- α-cuprous tetrachloroaluminate: Meep, on r2SCAN with the gap of HSE06 WGP ER (λ = 193 nm) 7.1 dB, WGP transmittance at 193 nm 63 %
- In4SbTe3 (I4/mmm): r2SCAN+rVV10, with independent particles imaginary part of the film's refractive index at 248 nm 2.36, 248 nm refractive index (RI) of the film 1.30
- Mo₂TcSe₄ (P1̄, #2): r2SCAN+rVV10 E_form -0.7 eV atom⁻¹
- NaLa2RuO6 (P21/c): HSE06 computed E_gap 2.7 eV
- Ta₂AsO₆F (Imma, #74): HSE06 HSE06 conduction-band complexity factor 0.9, HSE06 conduction-band effective mass in the light-mass direction 0.62 m_0, HSE06 electron effective mass along the heaviest direction 0.96 m_0, minimum vertical separation between the two lowest conduction bands near the CBM (HSE06) 0.34 eV, assured electron complexity factor (HSE06) 0.9, assured electron DOS mass mde calculated with the HSE06 hybrid functional 0.72 m_0
- KAuSn (C2/m, #12): r2SCAN elastic shear modulus 13 GPa, Young modulus 33 GPa
- rhombohedral silver antimony ditelluride: r2SCAN volume 28 Å3/atom [experiment: AgSbTe2 (P4/mmm): volume = 27.91 Å³/atom (293 K, diffraction)]
- GdFe₅Si₃ (P4/mmm, #123): r2SCAN ρ 6.96 g/cc, energy relative to competing phases 35 meV/atom, E_coh per atom 4.96 eV atom⁻¹, DOS at EF 0.57 per eV per atom
- Ta₂Cr₃Al (R3̄m, #166): r2SCAN elastic shear modulus 104 GPa, Young modulus 270 GPa
- NdMo₆Te₈ (R3̄, #148), compare: mixture: BEEF-vdW energy of formation ΔEf at the BEEF-vdW level -0.352 eV atom⁻¹, Bayesian error estimate for the energy of formation (BEEF-vdW) 0.098 eV atom⁻¹, ensemble uncertainty of the reaction energy for formation from the competing phases 21 meV/atom, ensemble probability of stability against decomposition into its competing phases 0.00 %
- chalcopyrite lithium selenoindate, (110) face: r2SCAN+rVV10 E_vac − E_VBM 6.2 eV
- potassium beryllium phosphate (Pna2₁, #33): r2SCAN ρ 2.72 g/cc, energy relative to competing phases -85 meV/atom, E_coh per atom 5.47 eV atom⁻¹
- ZrCd (P4/nmm, #129), (001) face: r2SCAN surface energy σ 0.9 J m⁻²
- Cu2Mg(PO4)2 (P21/c), temperature: 300: Boltzmann equation in r2SCAN+U mean relative phonon linewidth at 300 K (BTE, r2SCAN+U) 3.52 %, coherence fraction κC/κL at 300 K (r2SCAN+U, BTE) 18.19 %
- Hf2AlC MAX phase (P63/mmc): PBEsol magnetic moment per atom 0.0 μ_B/atom
- thortveitite (scandium pyrosilicate), temperature: 300, mass of: Sc, mass: 88.9: Boltzmann equation in the hybrid HSE06, with Sc's mass set to 88.9 HSE06 Boltzmann-transport mean phonon thermal conductivity at 300 K with mass substitution on one element 8.99 W/(m·K), phonon thermal conductivity κph in the best heat-conducting direction at 300 K from HSE06 Boltzmann transport, with the mass of one atomic species altered 9.75 W/(m·K), phonon thermal conductivity κph in the lowest-κ direction at 300 K, from the Boltzmann equation with the HSE06 hybrid functional and a modified mass for one element 7.70 W/(m·K), κL,max/κL,min at 300 K (HSE06 phonon BTE, mass of one element altered) 1.27, mean lattice thermal conductivity κl at 300 K from HSE06 Boltzmann transport, with all elements monoisotopic and one assigned a different mass 9.00 W/(m·K), mean relative phonon linewidth at 300 K (BTE, HSE06, one element's mass changed) 1.70 %
- barium cadmium tantalate (P3̄m1, #164): r2SCANh magnetic moment per atom 0.0 μ_B/atom
- scheelite-type yttrium orthoarsenate: r2SCAN+rVV10 E_form -2.7 eV atom⁻¹
- zinc orthogermanate (Imma, #74): r2SCAN+U ρ 6.08 g/cc, energy relative to competing phases 27 meV/atom [experiment: Zn2GeO4 (R-3): density = 4.823 g/cm³]
- Li₃Pd₄Cu₂ (P3̄m1, #164): r2SCAN magnetic moment per atom 0.0 μ_B/atom
- Pr5Os2Ag (I4/mcm): r2SCAN ρ 8.93 g/cc, energy relative to competing phases 9 meV/atom, DOS at EF 0.91 per eV per atom
- Li₂V₄O₁₁ (C2, #5): DD-r2SCANH offset of the lowest direct gap above the band gap computed with DD-r²SCANH 0.48 eV
- HgSnAs2 (I-42d), temperature: 300, grain: 20: Boltzmann equation in PBEsol (remark: without scattering by electrons) average lattice thermal conductivity at 300 K from the Boltzmann transport equation (PBEsol) 1.43 W/(m·K), lowest directional κL at 300 K from the PBEsol phonon Boltzmann transport equation 1.40 W/(m·K), lattice thermal conductivity anisotropy κ_max/κ_min at 300 K (PBEsol, BTE) 1.03, mean phonon thermal conductivity κph at 300 K and 20 nm grain size from the Boltzmann transport equation with PBEsol force constants 0.63 W/(m·K)
- ZnCrF₅ (C2/c, #15): r2SCAN+U bulk modulus 63 GPa